- AlPO₄ in P4̄3n, cubic: r2SCAN meta-GGA volume 19 Å³/atom; vs observed: volume 20.21 Å³/atom (20 K, diffraction)
- La₄PbI₅ in C2/m, monoclinic: r2SCAN meta-GGA volume 41 Å³/atom
- WSr₃N₃ in P6₃/m, hexagonal: DFT (PBEsol) volume 20 Å³/atom
- CaNi3Mn4O8 in R-3m: r2SCAN meta-GGA volume 10 Å³/atom
- Au₂AgCsS₂ in C2/m, monoclinic: r2SCAN meta-GGA volume 30 Å³/atom
- PtNaAs in P2₁/c, monoclinic, nonmagnetic calculation: r2SCAN meta-GGA volume 21 Å³/atom
- PbCaS₂ in P4/nmm, tetragonal: r2SCAN meta-GGA volume 25 Å³/atom
- SiH4 in I-42m: r2SCAN+D4 volume 13 Å³/atom